DFT results

PET-OMAD-S (machine-learned potential) gives Li₂GeMoN₄ [I4̄] a volume per atom of 12 Å³/atom.
In experiments on NiSi (Pnma), the volume is 12.10 Å³/atom (diffraction). MACE-MPA-0 (machine-learned potential) gives B20 NiSi [P213] a volume per atom of 11 Å³/atom.
r2SCAN+D3(BJ) predicts that GeS2O8 [C2/m] has a volume per atom of 13 Å³/atom.
HSE06 hybrid DFT predicts that NaAgHgGeSSe3 [P1] (-2% biaxial strain in the (010) plane) has a volume per atom of 26 Å³/atom.
DFT (PBEsol) gives BaAuCu [P-6m2] a volume per atom of 25 Å³/atom.
DFT (PBEsol) predicts that LiBaBi [P6₃/mmc] has a volume per atom of 32 Å³/atom.
r2SCAN meta-GGA gives CsRb3O4 [C2] a volume per atom of 23 Å³/atom.
r2SCAN meta-GGA predicts that Si₇Ge [I4̄2m] has a volume per atom of 20 Å³/atom.
SevenNet-0 (machine-learned potential) predicts that CaAl₂PtPb [Fmm2] (remark: doubtful: it relaxed to a cell whose proportions differ from the given one's by over 8%) has a volume per atom of 22 Å³/atom.
DFT (PBEsol) gives SiSn [Pmna] a volume per atom of 26 Å³/atom.
DFT-LDA predicts that ZrPSe [Immm] has a volume per atom of 18 Å³/atom.
DFT-LDA predicts that ZnCd4S2Se3 [R3m] (+2% biaxial strain in the (0001) plane) has a volume per atom of 25 Å³/atom.